crystal; symmetry; case; theory; remark; theoretical band gap [eV]; measured
rock-salt beryllium oxide; -; -; GGA-PBE; -; 8.4; BeO (wurtzite, P63mc): band gap 10.6 eV
cubic zinc sulfide; -; -1.5% (001) biaxial strain; GW (G₀W₀@PBE); -; 3.4; unstrained ZnS (β, F-43m): band gap 3.6 eV (0 K)
TaSiB2; R-3m; on the lattice of TaSiC2; GGA-PBEsol; -; 0.0; -
B2NP; P-4m2; -; GGA-PBE; -; 0.5; -
ordered Sc0.5Ga0.5N; R-3m, No. 166; -; HSE; -; 2.7; -
fluorite-type strontium chloride; -; +3% equibiaxial strain in (001), other strain components zero; GW (G₀W₀@LDA); -; 7.4; unstrained SrCl2 (Fm-3m): band gap 7.5 eV (Cl K and L2)
Li2CaPbO4; I-42m, No. 121; -; GGA-PBE; -; 1.5; -
Sr2ZnAs2; I4/mmm, No. 139; -; HSE06@PBE; -; 1.0; -
rock-salt CaSe; Fm-3m; -1% biaxial strain in the (001) plane; GW (G₀W₀@PBE); -; 3.5; unstrained CaSe (Fm-3m): band gap 3.85 eV
TaVW2; P4/mmm, No. 123; with the lattice vectors of TaNbW2; GGA-PBEsol; -; 0.0; -
wurtzite ZnO; P63mc; -; B3LYP; -; 2.9; band gap 3.3 eV (298 K)
silver bismuth sulfide; R-3m, No. 166; -; optB88-vdW; -; 0.4; AgBiS2 (phase not stated): band gap 0.9 eV (reflectivity)
Y3ScNi4Bi4; P-43m, No. 215; -; GGA-PBEsol; -; 0.2; -
rutile tin dioxide; -; -; GW (G₀W₀@PBE); -; 2.4; band gap 3.6 eV (bulk)
rutile MgF2; P42/mnm; at 4 GPa; GGA-PBEsol; -; 7.1; MgF2 (P42/mnm) at ambient pressure: band gap 12.4 eV (reflectance)
zinc-blende boron nitride; -; -3% equibiaxial strain in (110), other strain components zero; GGA-PBEsol; -; 4.0; unstrained BN (zincblende, F-43m): band gap 6.4 eV (300 K)
NaCl-type cadmium sulfide; -; -; GGA-PBEsol; doubtful: the gap is so narrow that the bands may be crossed or inverted; 0.1; CdS (phase not stated): band gap 2.43 eV (298 K, direct, bulk value)
low cristobalite (silica); -; at 3 GPa; LAK; -; 6.6; SiO2 (phase not stated) at ambient pressure: band gap 9.0 eV (indirect)
aluminum arsenide; -; [111] axis strained uniaxially by -3%; HSE06@PBE; -; 1.8; unstrained AlAs (F-43m): band gap 2.16 eV (298 K)
Al3P2As; P3m1, No. 156; -; GGA-PBEsol; -; 1.2; -
BeZnS2; P3m1; +3% biaxial strain in the (0001) plane; GW (G₀W₀@PBE); -; 4.6; -
zinc-blende aluminum phosphide; F-43m, No. 216; shear strain of +0.75% between the [001] and [110] directions; HSE; -; 2.3; unstrained AlP (F-43m): band gap 2.45 eV (300 K, indirect)
VNbCN; R3m, No. 160; -; LDA; -; 0.0; -
calcium chloride; Fm-3m, No. 225; -; r²SCAN; -; 5.4; CaCl2 (Pnnm): band gap 10.5 eV (single crystal, XPS and quantum yield)
rock-salt SrTe; Fm-3m; +2.4% biaxial strain in the (110) plane; GW (G₀W₀@PBE); -; 2.7; unstrained SrTe (Fm-3m): smallest direct gap 3.6 eV (optical spectroscopy)
BeZnSeTe; R3m, No. 160; -3% equibiaxial strain in (0001), other strain components zero; HSE06@PBE; -; 2.5; -
gray antimony (Sb); -; +2% (0001) biaxial strain; GGA-PBEsol; -; 0.0; unstrained Sb (amorphous): band gap 0.1 eV
Mo2NbCN2; P3m1, No. 156; -; GGA-PBE; -; 0.0; -
Cs2NaYCl6; Fm-3m; -; r²SCAN; -; 5.7; -
ZrC2; P6/mmm, No. 191; -; SCAN; -; 0.0; -
cuprous oxide; Pn-3m, No. 224; -; r²SCAN; -; 0.8; band gap 2.0 eV (0 K)
ScAlAs2; P-4m2, No. 115; -; LDA; -; 0.8; -